DFT results

HSE06 hybrid DFT run on ordered HgSe0.25Te0.75 (space group I-42m), lattice fixed to that of Cd4SeTe3 finished: calculated E_g = 0.00 eV
DFT-LDA run on Cs1 S1 Sb1 Te1 (space group R3m) finished: Debye temperature (elastic) = 201.1 K
r2SCAN meta-GGA run on Nb6AlSn (space group Pm-3) finished: DOS within ~0.2 eV of E_F = 1.361 states/eV per atom
PBEsol on HSE06 bands + SOC run on BeGeN2 (space group I-42d) finished: μ_n (directional avg., T = 300 K) = 608.7 cm²/(V s), μ_e,ab (300 K) = 556.3 cm²/(V s), electron mobility μ_e in the c direction at room temperature = 713.6 cm²/(V s), average in-plane electron mobility at room temperature (strain plane) = 556.3 cm²/(V s), electron mobility perpendicular to the strained plane at room temperature = 713.6 cm²/(V s), p-type carrier mobility at room temperature (orientational average) = 119.5 cm²/(V s)
BEEF-vdW run on Ca6Cu2AuBi3 (space group Immm) finished: calculated E_g = 0.00 eV
r2SCAN meta-GGA run on BiInSe3 (space group P21/m) finished: mean atomic volume = 28.8 Å³ per atom
DFT (PBEsol) run on Cl6 Rb1 Sb1 Zn1 (space group P312) finished: VRH shear modulus G = 5.74 GPa, E_VRH = 15.41 GPa, elastic constant C11 = 31.59 GPa, elastic constant C12 = 19.24 GPa, elastic constant C13 = 11.43 GPa
HSE06+D3(BJ) run on In2 Sb2 Se3 Te3 (space group Pm) finished: calculated E_g = 0.42 eV
r2SCAN meta-GGA run on Br1 I2 Li1 Na2 (space group Cmcm) finished: mean atomic volume = 29.4 Å³ per atom
r2SCAN meta-GGA run on Fe5Ni (space group P4/mmm), -1.5% uniaxial strain along [001] (remark: not the ground state) finished: average Poisson strain = 0.569 %
DFT (PBEsol) run on K5BrI4 (space group I4/mmm) finished: elastic constant C13 = 3.63 GPa, elastic constant C33 = 30.75 GPa, elastic constant C44 = 3.72 GPa, Poisson's ratio (Voigt–Reuss–Hill average) = 0.282, longitudinal sound speed in the polycrystalline material = 2.599 km/s, S-wave velocity of the polycrystalline material = 1.433 km/s
SevenNet-l3i5 (machine-learned potential) run on Au2 Bi1 Cs1 K3 Sb1 (space group Pm) (remark: doubtful: it relaxed to a cell whose proportions differ from the given one's by over 8%) finished: ΔE_f = -0.50 eV per atom
DFT (PBEsol) run on Cd1 Cs1 Cu1 Te2 (space group Cmme) finished: S-wave velocity of the polycrystalline material = 1.156 km/s, Debye temperature (elastic) = 119.2 K
DFT (PBEsol) run on Al1 Fe6 Ga1 Si4 (space group I4/mmm), uniaxial strain ε = -1.5% along [001] (remark: without LO-TO splitting) finished: highest Γ-point phonon frequency = 449 cm⁻¹
PET-OMat-S (machine-learned potential) run on Ni5 Pt1 (space group P-6m2), -1.5% biaxial strain parallel to (0001) finished: mean atomic volume = 11.7 Å³ per atom
rigid-ion Morse (force field) run on Ca1 O1, uniaxial strain ε = +1.5% along [110] finished: strain energy E_s = 1.317 meV/atom, tension-positive uniaxial stress = 2.064 GPa
rev-vdW-DF2 run on trigonal Se, -2% biaxial strain parallel to (10-10) finished: mean atomic volume = 24.9 Å³ per atom; vs expt.: unstrained Se (P3121): volume = 26.10 Å³/atom (diffraction)
PET-MAD-S 1.6 (machine-learned potential) run on Al2 Cu2 S3 Se1 (space group C2) finished: mean atomic volume = 19.1 Å³ per atom
r2SCAN meta-GGA run on Ba1 Hf1 P2 Rh1 (space group F222) finished: unit cell dimension a = 5.711 Å, b-axis lattice constant = 5.712 Å, lattice parameter c = 13.57 Å, D_calc = 7.214 g/cc, mean nearest-neighbor separation = 2.704 Å, average distance between Hf and its 4 nearest neighbours = 2.526 Å
DFT (PBEsol) run on β-Mg2Si, uniaxial strain ε = +2.4% along [001] (remark: without LO-TO splitting) finished: highest Γ-point phonon frequency = 274 cm⁻¹; vs expt.: unstrained Mg2Si (Fm-3m): highest zone-centre phonon = 267 cm⁻¹ (at 300 K)
r2SCAN meta-GGA run on Al5 C3 N1 (space group P63mc), -1.5% biaxial strain parallel to (10-10) finished: mean atomic volume = 11.0 Å³ per atom; vs expt.: unstrained Al5 C3 N1 (P63mc): volume = 11.22 Å³/atom (diffraction)
r2SCAN meta-GGA run on Co1 N1 Ni2 Pd1 (space group P4/mmm) finished: DOS within ~0.2 eV of E_F = 0.817 states/eV per atom, spin polarization around the Fermi energy = -71.53 %, maximum local spin moment = 1.899 Bohr magnetons
DFT (PBEsol) run on Ag1 Ba2 P1 (space group R3m) (remark: doubtful) finished: total (electronic + ionic) dielectric constant = 16.8
DFT (PBEsol) run on Ba2 Ca1 O8 V2 (space group R-3m) finished: mean atomic volume = 14.7 Å³ per atom